DFT results

formula  space group  case  functional  remark  result  experiment
Sr₆IrO  P3̄1m, no. 162  +0.8% strain applied along the [0001] axis  HSE06  -  density of states within about 0.2 eV of the Fermi level 0.564 states/eV per atom; energy relative to the unstrained cell 0.527 meV/atom; uniaxial stress, positive in tension 0.475 GPa  -
Ga₆N₄PAs  P3m1, no. 156  -  r2SCAN  -  energy of formation -0.33 eV per atom  -
YCo  Cmcm, no. 63  -1% strain applied along the [100] axis  PBEsol  -  density of states within about 0.2 eV of the Fermi level 0.937 states/eV per atom; mean Fermi velocity 1.733 10⁵ m/s; energy relative to the unstrained cell 0.341 meV/atom; uniaxial stress, positive in tension -0.596 GPa  -
Pb₂BiNbO₆  C2/m, no. 12  -  MACE-MPA-0 (machine-learned potential)  -  volume 15.6 Å³ per atom  -
CoNi7Si2Ge2  Pm  at 10 GPa  r2SCAN  -  calculated band gap 0.00 eV  -
PtNi₂In  I4̄m2, no. 119  -  MACE-MPA-0 (machine-learned potential)  -  elastic constant C44 64.43 GPa; Poisson's ratio (Hill average) 0.365; longitudinal speed of sound in a polycrystal 4.303 km/s; transverse speed of sound in a polycrystal 1.984 km/s; elastic Debye temperature 274.1 K  -
Zn₄SiGe₃O₁₂  Cm, no. 8  -  PBEsol  -  volume 13.1 Å³ per atom  -
Cs₄RbKSb₂  P6̄m2, no. 187  -  HSE06  -  lattice constant a 6.369 Å; lattice constant c 12.00 Å; density 3.545 g/cm³; mean distance to the nearest neighbour 3.828 Å  -
Sc₂Co₄SnGe  P4/nmm, no. 129  -  r2SCAN  -  density 7.755 g/cm³; mean distance to the nearest neighbour 2.593 Å; lattice constant a 4.278 Å; lattice constant c 12.09 Å; mean distance from the Co site to its 12 nearest neighbours 2.742 Å  -
LaNi₂Ga  P6₃/mmc, no. 194  -  HSE06  -  density of states within about 0.2 eV of the Fermi level 0.546 states/eV per atom; shear modulus (Hill average) 30.76 GPa; Young's modulus (Hill average) 82.76 GPa; elastic constant C11 164.7 GPa; elastic constant C12 76.89 GPa; elastic constant C13 57.48 GPa  -
InB2NSb2  Cm  -  r2SCAN  -  calculated band gap 0.00 eV  -
SrFeCr₂O₈  P3̄m1, no. 164  -1% strain applied along the [112̄0] axis  PET-OMat-S (machine-learned potential)  -  energy relative to the unstrained cell 0.362 meV/atom; uniaxial stress, positive in tension -0.763 GPa  -
AgGaO₂ (silver gallium oxide)  P3m1, no. 156  -  PBEsol+D3  doubtful: it includes the strain energy of another functional's geometry  energy of formation -1.29 eV per atom  -
Ni₈N  Fm3̄m, no. 225  -  PBEsol+SOC  -  net moment 0.25 μB per atom  -
ZrAgAl  P6̄2m, no. 189  -  N12  -  volume 18.5 Å³ per atom  -
L10 PtFe  -  -  r2SCAN  not the ground state  energy of formation -0.31 eV per atom  formation enthalpy -45.9 kJ/mol (give or take 0.02)
Rb6O2ClBr  Cmmm  -  MACE-MPA-0 (machine-learned potential)  -  shear modulus (Hill average) 9.56 GPa; Young's modulus (Hill average) 24.50 GPa; Poisson's ratio (Hill average) 0.281; longitudinal speed of sound in a polycrystal 3.086 km/s; transverse speed of sound in a polycrystal 1.704 km/s; elastic Debye temperature 175.8 K  -
padmaite (PdBiSe)  -  -  PBEsol  -  volume 22.1 Å³ per atom  -
fergusonite dysprosium niobate  -  -  HSE06  -  mean electron mass 1.15 electron masses  -
UWN4  P4/mmm  +0.5% biaxial strain in the (001) plane  SG4  -  volume 10.8 Å³ per atom  -
Ag3InAl2Se6  I-4  -  PBEsol  -  energy of formation -0.50 eV per atom  -
CoPtNi₂Si₅  P3m1, no. 156  -  OFR2  -  density of states within about 0.2 eV of the Fermi level 0.383 states/eV per atom  -
SrAg₂AlSe₄  I222, no. 23  -  LDA  -  density of states within about 0.2 eV of the Fermi level 0.317 states/eV per atom  -
BeZn₃Te₃S  R3m, no. 160  -  HISS+SOC  -  calculated smallest direct gap 2.376 eV; hole mass (harmonic mean over directions) 0.313 m_e  -
Ta₂Si (ditantalum silicide)  I4/mcm, no. 140  -  HISS  -  density of states within about 0.2 eV of the Fermi level 0.345 states/eV per atom  -
SbTaO₄  Cmc2₁, no. 36  -  HSE06  -  volume 13.9 Å³ per atom  SbTaO4 (Pnna): volume 13.37 Å³/atom (diffraction)
Ti₂TaAlIr₄Ru₈  Fmm2, no. 42  -  r2SCAN  -  density 13.71 g/cm³; mean distance to the nearest neighbour 2.669 Å; lattice constant a 7.687 Å; lattice constant b 7.707 Å; lattice constant c 15.38 Å; mean distance from the Ru site to its 12 nearest neighbours 2.720 Å  -
Ag₂CuAl₅  Cmmm, no. 65  -0.75% biaxial strain parallel to (010)  PBEsol  -  calculated band gap 0.00 eV  -
C₁₀H₇N₃  P1̄, no. 2  +2.4% biaxial strain parallel to (010)  HSE06+D3(BJ)  -  calculated smallest direct gap 3.193 eV  -
LaSiO  R3̄m, no. 166  -  LDA  -  energy of formation -2.31 eV per atom  -
SrCaNi₄F₁₂  C2/m, no. 12  +2% biaxial strain parallel to (001)  PBEsol  -  largest spin moment on one atom 1.694 μB; energy relative to the unstrained cell 2.598 meV/atom; mean in-plane stress, positive in tension 1.851 GPa  -
Pb₂SnO₄ (lead-tin yellow type I)  I4/mmm, no. 139  pressurized to 3 GPa  HSE06  -  lattice constant a 4.042 Å; lattice constant c 12.68 Å; density 9.569 g/cm³; mean distance to the nearest neighbour 2.133 Å; mean distance from the Pb site to its first shell of neighbours 2.370 Å  -